Calculated properties

| Formula | Symmetry | System | Method | Remark | Result | expt. |
|---|---|---|---|---|---|---|
| LuZr3In2 | P-3m1 | - | hybrid DFT (HSE06) | - | elastic constant C33 159.0 GPa; elastic constant C44 49.27 GPa; Poisson's ratio (Hill average) 0.268; longitudinal speed of sound in a polycrystal 4.405 km/s; transverse speed of sound in a polycrystal 2.482 km/s; elastic Debye temperature 288.0 K | - |
| Ag2Ga2S3Te | C2 | +1.5% biaxial strain in the (010) plane | OFR2 | - | computed smallest direct gap 0.973 eV | - |
| Hf2ZrCN2 | P3m1 | +3% uniaxial strain along [11-20] | hybrid DFT (HSE06) | - | density of states within about 0.2 eV of the Fermi level 0.227 states/eV per atom; energy relative to the unstrained cell 14.19 meV/atom; uniaxial stress, positive in tension 11.98 GPa | - |
| Y2PtCu | Fm-3m | on the lattice of Y2PtAg | mBEEF | - | density of states within about 0.2 eV of the Fermi level 0.637 states/eV per atom; mean Fermi velocity 5.612 10⁵ m/s | - |
| Mn2WCo3Pt3Ni3 | P-1 | - | DFT (r2SCAN) | - | density 13.33 g/cm³; mean distance to the nearest neighbour 2.596 Å; lattice constant a 5.214 Å; lattice constant b 5.230 Å; lattice constant c 6.423 Å; mean distance from Mn to its 12 nearest neighbours 2.630 Å | - |
| TiTa2Ru | Immm | - | SOGGA | - | density of states within about 0.2 eV of the Fermi level 0.584 states/eV per atom; mean Fermi velocity 5.110 10⁵ m/s | - |
| RhCu2Mg3 | P4/mmm | - | DFT (PBEsol) | without LO-TO splitting | highest zone-center phonon 318 cm⁻¹ | - |
| BaMgSbH | P3m1 | - | DFT (PBEsol) | - | volume 24.4 Å³ per atom | - |
| Sc4AsS4 | I4/m | - | DFT (PBEsol) | - | formation energy -1.84 eV per atom | - |
| SbAlF6 | R-3 | - | HISS | doubtful | electron effective mass 0.94 electron masses | - |
| Cd2SrWO6 | C2/m | - | DFT (r2SCAN) | doubtful: two programs disagree under PBEsol | static dielectric constant 49.3 | - |
| Sb4O7 | P-1 | - | MACE-MPA-0+D3(BJ) (machine-learned potential) | - | formation energy -1.56 eV per atom | - |
| Sr2CdAu | Amm2 | - | DFT (PBEsol) | - | formation energy -0.50 eV per atom | - |
| Cr2WRh9 | P-3m1 | - | hybrid DFT (HSE06) | - | computed band gap 0.00 eV | - |
| Ti4Bi2Sb5As | Amm2 | +2.4% biaxial strain in the (010) plane, other dimensions held | DFT (LDA) | - | density of states within about 0.4 eV of the Fermi level 0.523 states/eV per atom; energy relative to the unstrained cell 16.90 meV/atom; mean in-plane stress, positive in tension 5.008 GPa | - |
| 2H-TaS2 | - | +1.5% uniaxial strain along [11-20] | HSE06+D3(BJ) | without LO-TO splitting | highest zone-center phonon 421 cm⁻¹ | unstrained TaS2 (2H, P63/mmc): highest zone-centre phonon = 400 cm⁻¹ (Raman spectroscopy) |
| FePt2Ni | P4/mmm | +1% biaxial strain in the (001) plane | EAM (force field) | - | energy relative to the unstrained cell 0.851 meV/atom; mean in-plane stress, positive in tension 1.019 GPa | - |
| Au7Sn | Fm-3m | on the lattice of Pt7Sn | r²SCAN-L | - | density of states within about 0.2 eV of the Fermi level 0.285 states/eV per atom | - |
| RbNaMgO2 | C2/c | +1.5% biaxial strain in the (001) plane | AM05 | - | volume 16.7 Å³ per atom | - |
| GaAl3N2Sb2 | P3m1 | - | vdW-DF-cx | - | density of states within about 0.2 eV of the Fermi level 0.226 states/eV per atom | - |
| SnS2 | Pbca | - | DFT (PBEsol) | - | computed band gap 0.19 eV | SnS2 (CdI2 type, P-3m1): band gap = 2.21 eV (single crystal, 300 K, indirect, allowed transitions, optical absorption) |
| Nb2VZn | P4/mmm | - | RPA@r²SCAN | - | formation energy 0.00 eV per atom | - |
| CoPdNi2 | R3m | +2.4% biaxial strain in the (0001) plane, other dimensions held | DFT (PBEsol) | without LO-TO splitting | highest zone-center phonon 288 cm⁻¹ | - |
| WMoSi3C5 | R3m | - | DFT (r2SCAN) | without LO-TO splitting | highest zone-center phonon 816 cm⁻¹ | - |
| ZrPd2Cu | I4/mmm | - | PBEsol+DMFT | - | largest lasting moment of a d shell in the paramagnet 0.000 μB; largest instantaneous moment of a d shell 0.742 μB; mass enhancement of the quasiparticles 1.005 | - |
| NbRu3Al2 | Cmmm | - | DFT (PBEsol) | - | bulk modulus 236 GPa | - |
| gamma-GeSi2N4 | - | - | DFT (r2SCAN) | - | computed band gap 3.74 eV | - |
| La2PtS | R-3m | - | DFT (PBEsol) | - | formation energy -1.55 eV per atom | - |
| SnPb2SiO8 | P2/m | - | DFT (r2SCAN) | - | volume 11.9 Å³ per atom | - |
| CdTe | - | - | DFT (LDA) | - | volume 32.6 Å³ per atom | volume = 34.01 Å³/atom (diffraction) |
| beta-GaS | - | +2.25% uniaxial strain along [0001] | HSE06+D3(BJ) | - | computed band gap 2.59 eV | unstrained GaS (P63/mmc): band gap = 2.5 eV |
| Cu8Ge | I4/mmm | - | hybrid DFT (HSE06) | - | density of states within about 0.4 eV of the Fermi level 0.217 states/eV per atom | - |